DFT-r2SCAN run on tetragonal cesium superoxide (I4/mmm) (remark: without LO-TO splitting) finished: top optical phonon = 1192 cm-1; vs observed: highest zone-centre phonon = 1137 cm⁻¹ (300 K, Raman)
PET-OMat-S (machine-learned potential) run on AlGa2In3As6 (C2) (remark: without LO-TO splitting) finished: top optical phonon = 317 cm-1